Calculated properties

ordered K0.5Rb1.5In2PbSn [No. 107] / DFT-r2SCAN / largest normal-mode wavenumber at the simulation cell's Brillouin-zone center 137.2 cm-1 / Rb2In2PbSn–K2In2PbSn mixing energy (P4mm endmembers as reference) 1.097 meV atom⁻¹
barium aluminum selenide Ba2Al2Se5 [No. 164] / vdW-DF3-opt1 / theoretical E_g (direct) 1.601 eV
Au1 S1 Se1 Y1 [No. 35] / DFT-PBEsol / ΔH_f -1.21 eV per atom
Ga5P4As [Imm2] / DFT-PBEsol (remark: doubtful) / electron effective mass m* 0.34 m0
cobalt nickel germanide CoNiGe2 [No. 26] / r2SCAN+rVV10 / mean atomic volume 12.9 A^3/atom
chalcopyrite AgAlTe2 / mBEEF / ΔH_f -0.49 eV per atom
Au1 Li1 O2 Te2 Y2 [No. 115], +2.4% uniaxial strain parallel to [100] / PET-OMat-S (machine-learned potential) (remark: without LO-TO splitting) / maximum zone-center phonon frequency (no LO-TO splitting) 456 cm-1
ordered Mg0.4Hg0.2Zn0.4Te [No. 160] / DFT-HSE06 / theoretical band-gap energy 1.47 eV
MgSnS2 [P3m1] / DFT-PBEsol / compression modulus 51 GPa
strontium tin arsenide Sr4SnAs [No. 63] / PET-OMAD-S (machine-learned potential) / compression modulus 27 GPa
intermetallic TiVW2 [No. 123] / optB88-vdW / DOS within ~0.2 eV of E_F 1.259 states/eV per atom / average v_F 4.296 10⁵ m/s
Cd2 O4 Si1 [No. 121] / r2SCAN+D3(BJ)-ATM / mean atomic volume 15.2 A^3/atom
iron gallium silicide FeGaSi [No. 216] / DFT-HSE06 / compression modulus 158 GPa
gamma-Mg2GeO4 / r2SCAN+D3(BJ)-ATM / mean high-frequency relative permittivity 3.162 / n_∞ (orientational average) 1.778 / birefringence Δn (n_e − n_o) 0.000; vs expt.: refractive index 1.768 (spinel, at 589 nm)
intermetallic Au5Ag [No. 189] / DFT-r2SCAN / ρ(300 K) 3.8 uOhm cm
barium magnesium rhodium nitride BaMgRh2N2 [No. 123] / DFT-HSE06 / theoretical band-gap energy 0.00 eV
potassium sodium lithium phosphide KNaLiP [No. 160] / MACE-MPA-0 (machine-learned potential) / compression modulus 20 GPa
ordered Cd0.8Zn0.2S0.8Se0.2 [No. 160], (0001) biaxial strain, ε = +1.2% / PET-OMat-S (machine-learned potential) / strain energy 2.111 meV atom⁻¹ / average in-plane stress (tensile positive) 1.113 GPa
CuAu-type CuInTe2 / DFT-r2SCAN / theoretical band-gap energy 0.31 eV; vs expt.: CuInTe2 (I-42d): band gap 1.06 eV
Au2 Se4 Si1 Zn1 [No. 82] / DFT-r2SCAN / mean atomic volume 23.7 A^3/atom
Cd2 S5 Se1 Zn4 [No. 1] / Stillinger-Weber (force field) / Voigt–Reuss–Hill shear modulus 32.73 GPa / polycrystalline Young's modulus (Hill) 85.35 GPa / largest normal-mode wavenumber at the simulation cell's Brillouin-zone center 454.7 cm-1 / CdZn2Se3–CdZn2S3 mixing energy (Cc endmembers as reference) 6.629 meV atom⁻¹ / VRH Poisson's ratio 0.304 / aggregate compressional wave velocity V_P 5.043 km/s
cesium platinum selenide Cs2Pt3Se4 [No. 69] / DFT-r2SCAN / ΔH_f -0.84 eV per atom
calcium scandium ruthenium oxide Ca2ScRuO6 [No. 225] / HSEsol (remark: not the ground state) / elastic modulus C11 379.9 GPa / elastic modulus C12 88.01 GPa / elastic modulus C44 -9.11 GPa / largest atomic spin magnetic moment 1.794 Bohr magnetons
Al3 Ga2 N2 P3 [No. 160] / DFT-r2SCAN (remark: without LO-TO splitting) / maximum zone-center phonon frequency (no LO-TO splitting) 729 cm-1